CsInH4 [No. 216] by LDA => frequency of the lowest Γ-point optical mode (negative values denote imaginary frequencies) 74.70 cm-1, orientationally averaged electronic relative permittivity εr,∞ 3.266, static refractive index n(0) averaged over directions 1.807, birefringence Δn (ne − no) 0.000
Mg4RhCu [P4/mmm] by LDA => formation energy -0.22 eV per atom
Mg3N2 [P63/mmc], +1% biaxial strain in the (0001) plane by r²SCAN => strain-induced change in total energy 2.156 meV per atom, average of the two in-plane principal stresses (tension taken as positive) 2.860 GPa
Cs2Ac2SeS3 [No. 6], +0.8% uniaxial strain parallel to [100] by DD-RSH-CAM => calculated energy gap 4.25 eV
Pt2AuAg3 [No. 123], 3 GPa by r²SCAN => frequency of the lowest Γ-point optical mode (negative values denote imaginary frequencies) 46.69 cm-1
KTlS2 [No. 140] by PBEsol => formation energy -0.65 eV per atom
D022 TaPt3 [No. 139], same cell size and shape as VPt3 by PBEsol (remark: without LO-TO splitting) => maximum zone-center phonon frequency (no LO-TO splitting) 197 cm-1
TiCrIr6 [No. 123] by r²SCAN => unit-cell edge length a 5.413 Å, c lattice constant 3.831 Å, ρ_calc 18.54 g/cm^3, mean nearest-neighbor separation 2.682 Å, mean bond length at the Ir site for 12-fold coordination 2.707 Å
CrRh2 [No. 71] by r²SCAN (remark: not the ground state; doubtful: a missing or small moment may come from starting with too little spin, or none) => frequency of the lowest Γ-point optical mode (negative values denote imaginary frequencies) 141.0 cm-1
Ba2Ca2Au4As3P [No. 8] by vdW-DF-C09 (remark: doubtful: it includes the strain energy of another functional's geometry) => mixing energy relative to BaCaAu2As2 and BaCaAu2P2 in the P-3m1 structure 2.023 meV per atom
RhCuAg4 [No. 47] by BLYP => density of states N(E) averaged over approximately EF ± 0.2 eV 0.581 states/eV per atom, DOS spin polarization near EF -25.29 %, largest single-site spin moment (m_max) 0.386 μ_B
PtN2 [Pa-3], -0.75% uniaxial strain along [001] by HSE06 => calculated energy gap 2.48 eV
SnGeSSe [No. 160] by WC+SOC (remark: doubtful: the gap is so narrow that the bands may be inverted) => hole effective mass (harmonic mean over directions) 0.298 m_e
ScPtCoIn [F-43m] by PET-OMat-S (machine-learned potential) => modulus of rigidity (Hill average) 41.68 GPa, Hill-averaged Young's modulus 113.1 GPa, second-order elastic constant C11 153.0 GPa, second-order elastic constant C12 120.6 GPa, second-order elastic constant C44 76.86 GPa, Hill-averaged Poisson ratio 0.357
MgV3N [Pm-3m] by HISS+SOC => calculated energy gap 0.00 eV
cubic BaFeO3 [Pm-3m], +1.2% biaxial strain in the (111) plane by PET-OMat-S (machine-learned potential) => volume 13.3 Å^3/atom; vs experiment: unstrained BaFeO3 (R3m): volume = 13.08 Å³/atom (293 K, diffraction)
Cu2SiSe3 [No. 44], 2 GPa by r²SCAN => unit-cell edge length a 3.851 Å, b-axis lattice constant 11.45 Å, c lattice constant 5.490 Å, ρ_calc 5.377 g/cm^3, mean nearest-neighbor separation 2.309 Å, minimum first-shell distance around Si 2.246 Å; vs experiment: Cu2SiSe3 (β, monoclinic, Cc) at ambient pressure: density = 5.237 g/cm³ (X-ray density)
Mg2Pb2SnS5 [No. 160], uniaxially strained by +2.4% along [0001], zero transverse strain by MACE-MPA-0 (machine-learned potential) => strain-induced change in total energy 4.154 meV per atom, uniaxial tensile stress (negative in compression) 2.397 GPa
Sn2Pt2S3Se5 [No. 6] by LDA (remark: doubtful: it includes the strain energy of another functional's geometry) => formation energy -0.41 eV per atom
TaCoSi [F-43m] by HSE06 => volume 14.4 Å^3/atom
B20 NiSi, -1.2% uniaxial strain parallel to [111] by PBEsol => volume 11.1 Å^3/atom; vs experiment: unstrained NiSi (Pnma): volume = 12.09 Å³/atom (diffraction)
cubic CaSiO3 perovskite [No. 221] by r²SCAN+D3(BJ) => static k value 18.9; vs experiment: CaSiO3 (wollastonite, P-1): static permittivity = 6 (at 10 kHz)
SiSn [No. 45] by PBEsol (remark: doubtful; metallic, and in good metals electrons carry most of the heat; the lattice part leaves out scattering by electrons, so may be too high) => directionally averaged lattice thermal conductivity at room temperature without isotope scattering 2.153 W m-1 K-1
KAsS2 [No. 164] by HSE06 => calculated smallest direct gap 2.385 eV, hole effective mass (harmonic mean over directions) 0.860 m_e, modulus of rigidity (Hill average) 30.19 GPa, Hill-averaged Young's modulus 75.14 GPa, second-order elastic constant C11 93.00 GPa, second-order elastic constant C12 26.72 GPa
InGa3Al4Sb8 [R3m] by MACE-MPA-0 (machine-learned potential) => modulus of rigidity (Hill average) 23.85 GPa, Hill-averaged Young's modulus 61.61 GPa, second-order elastic constant C11 86.62 GPa, second-order elastic constant C12 32.86 GPa, second-order elastic constant C13 27.62 GPa, second-order elastic constant C33 94.02 GPa
NbAs [No. 109], biaxially strained by +2% in the (110) plane, cell otherwise fixed by LDA (remark: without LO-TO splitting) => maximum zone-center phonon frequency (no LO-TO splitting) 268 cm-1; vs experiment: NbAs (I41md): highest zone-centre phonon = 268 cm⁻¹ (at room temperature, by Raman spectroscopy, on a single crystal)
BaTa2As2O11 [R-3m] by PET-MAD-S 1.6 (machine-learned potential) => volume 15.5 Å^3/atom
CuAlSTe [Cc], +2% biaxial strain in the (001) plane by PBEsol => strain-induced change in total energy 4.087 meV per atom, average of the two in-plane principal stresses (tension taken as positive) 1.463 GPa
cubic TiAl3 by TPSS => density of states N(E) averaged over approximately EF ± 0.2 eV 0.586 states/eV per atom, average band velocity magnitude at EF 5.175 10⁵ m/s
MgZn2In2Se6 [No. 1] by HSE06 (remark: without LO-TO splitting) => maximum zone-center phonon frequency (no LO-TO splitting) 312 cm-1
F [No. 87] by LDA => volume 12.5 Å^3/atom
CdHgZn2S4 [No. 82] by r²SCAN (remark: without LO-TO splitting) => maximum zone-center phonon frequency (no LO-TO splitting) 316 cm-1